We ran DFT (r2SCAN) on Ca3Ni2Ga4 intermetallic (space group C2/m) and found that its bulk elastic modulus is 62 GPa.
We ran DFT (r2SCAN) on Nb3Se3S (space group P63/m) and found that its bulk elastic modulus is 86 GPa.
We ran DFT (r2SCAN) on VCr5Ir6 (space group Immm) and found that its bulk elastic modulus is 239 GPa.
When Pd4AuZn3 intermetallic (space group P4/mmm) is calculated with DFT (r2SCAN), the bulk elastic modulus is 161 GPa.
When ScAlTeO6 (space group P-31c) is calculated with DFT (r2SCAN), the bulk elastic modulus is 182 GPa.
When alpha-sodium dodecahydro-closo-dodecaborate is calculated with DFT (r2SCAN), the bulk elastic modulus is 14 GPa.
We ran DFT (r2SCAN) on Sc3As2Te (space group I4/mmm) and found that its bulk elastic modulus is 82 GPa.
When ZnGa2Al3 intermetallic (space group P-1) is calculated with DFT (r2SCAN), the bulk elastic modulus is 78 GPa.
When Ca2RhPd intermetallic (space group P4/mmm) is calculated with DFT (r2SCAN), the bulk elastic modulus is 69 GPa.
When SrCaMg intermetallic (space group I4mm) is calculated with DFT (r2SCAN), the bulk elastic modulus is 19 GPa.
When CaScNi4 intermetallic (space group F-43m) is calculated with DFT (r2SCAN), the bulk elastic modulus is 127 GPa.
We ran DFT (r2SCAN) on ThSiO4 (space group I41/amd) and found that its bulk elastic modulus is 177 GPa.
We ran DFT (r2SCAN) on Ti2NbPt intermetallic (space group Ama2) and found that its bulk elastic modulus is 182 GPa.
We ran DFT (r2SCAN) on the lutetium bismuth oxide LuBiO3 (space group C2/c) and found that its bulk elastic modulus is 78 GPa.
When BaMn(PO4)ClF (space group P21/c) is calculated with r²SCAN+U, the bulk elastic modulus is 82 GPa.
We ran DFT (r2SCAN) on La3FeSn (space group Pm-3m) and found that its bulk elastic modulus is 56 GPa.
When Ba2Pd2Al intermetallic (space group Fdd2) is calculated with DFT (r2SCAN), the bulk elastic modulus is 42 GPa.
We ran DFT (r2SCAN) on Y4In5Ga2 (space group P2/m) and found that its bulk elastic modulus is 60 GPa.
We ran DFT (r2SCAN) on Ag5Sb (space group P-62m) and found that its bulk elastic modulus is 90 GPa.
When Sc3CrS6 (space group R-3) is calculated with DFT (r2SCAN), the bulk elastic modulus is 70 GPa.
We ran DFT (r2SCAN) on spinel MgRh2O4 and found that its bulk elastic modulus is 188 GPa.
When iron phosphorus trisulfide (space group C2/m) is calculated with r²SCAN+rVV10, the bulk elastic modulus is 37 GPa. In the lab, it shows a bulk modulus of 61.1 GPa (low-pressure layered honeycomb phase, monoclinic, synchrotron powder XRD).
We ran DFT (r2SCAN) on Zr13Co2 intermetallic (space group P-1) and found that its bulk elastic modulus is 96 GPa.
When Mg2PtSn (space group Cmc21) is calculated with DFT (r2SCAN), the bulk elastic modulus is 83 GPa.
When the zirconium titanium sulfide Zr3TiS8 (space group R-3m) is calculated with r²SCAN+rVV10, the bulk elastic modulus is 37 GPa.
When LaPdZn intermetallic (space group Pnma) is calculated with DFT (r2SCAN), the bulk elastic modulus is 78 GPa.
When Cd2Ge3O8 (space group C2/m) is calculated with DFT (r2SCAN), the bulk elastic modulus is 165 GPa.
When Ba2ScZn3Sn4 intermetallic (space group P-4m2) is calculated with DFT (r2SCAN), the bulk elastic modulus is 49 GPa.
We ran DFT (r2SCAN) on Y6GaP2S3 (space group C2/m) and found that its bulk elastic modulus is 84 GPa.
We ran DFT (r2SCAN) on SrNi4In6 intermetallic (space group I-42m) and found that its bulk elastic modulus is 87 GPa.
When the calcium tin phosphide Ca4SnP (space group P4/mmm) is calculated with DFT (r2SCAN), the bulk elastic modulus is 40 GPa.
We ran DFT (r2SCAN) on MAX-phase V2GaC and found that its bulk elastic modulus is 189 GPa.